Simulation summary

- W2O5Cl2 in C2/m: optB86b-vdW volume per atom 17.9 Å^3/atom
- potassium alanate (KAlH₄) in Ama2: DFT (r2SCAN) volume per atom 15.2 Å^3/atom [experiment: KAlH4 (I41/a): volume = 15.62 Å³/atom (diffraction)]
- KCeNi2As2 in P-3m1: DFT (r2SCAN) volume per atom 21.4 Å^3/atom
- barium zirconium borate (BaZr(BO₃)₂) in R-3: DFT (r2SCAN) volume per atom 13.2 Å^3/atom [experiment: BaZr(BO3)2 (R3c): volume = 13.07 Å³/atom (diffraction)]
- In₃Pt₄Pd₂Y₃ in I4/mmm: DFT (r2SCAN) volume per atom 19.3 Å^3/atom
- RhRbSe₂ in R-3m: r²SCAN+rVV10 volume per atom 23.7 Å^3/atom
- Mn2NbGe in I4/mmm: DFT (r2SCAN) volume per atom 15.2 Å^3/atom
- ThAg₂F₆ in P-62m: DFT (r2SCAN) volume per atom 14.3 Å^3/atom
- thorium nitride chloride (ThNCl) in P4/nmm: DFT (r2SCAN) volume per atom 19.5 Å^3/atom
- HgLi₂SiO₄ in I-42m: DFT (r2SCAN) volume per atom 11.1 Å^3/atom
- TcMoZr₈ in P4/m: DFT (r2SCAN) volume per atom 21.3 Å^3/atom
- AuCa₂Ge in Amm2: DFT (PBEsol) volume per atom 23.9 Å^3/atom
- ZnBeSe₄C₄N₄ in P-4: DFT (r2SCAN) volume per atom 23.9 Å^3/atom
- PbTlRh₂ in Fm-3m: DFT (r2SCAN) volume per atom 18.2 Å^3/atom
- LaCu5PO in P4/nmm: r²SCAN+rVV10 volume per atom 14.1 Å^3/atom
- Zn₂Ni₃Si₄ in P-3m1: DFT (r2SCAN) volume per atom 13.4 Å^3/atom